Simulation summary

formula; symmetry; system; theory; calculated E_gap [eV]; lab value
Ba₃Sc₂ZrO₉; P3̄m1; -; MS-PBEl; 0.0; -
krypton; P6₃/mmc; 3 GPa; HSE06+D3; 8.9; Kr (Fm-3m) at ambient pressure: band gap = 11.6 eV (exciton series limit in absorption and reflection)
InBPAs; Pmm2; -; r²SCAN; 0.0; -
Al₄P₂AsSb; Pmm2; 2 GPa; HSE06; 1.1; -
HfTiOS; P6₃mc; -; GGA-PBEsol; 0.0; -
MgCdZnO₃; P3m1; -; HSE06; 1.9; -
Ba6ZrSe5O3; Fmm2; -; r2SCAN+D3(BJ)-ATM; 2.3; -
Na₂MgZrSe₄; P2/m; (010) biaxial strain, ε = +1%; HSE06; 1.5; -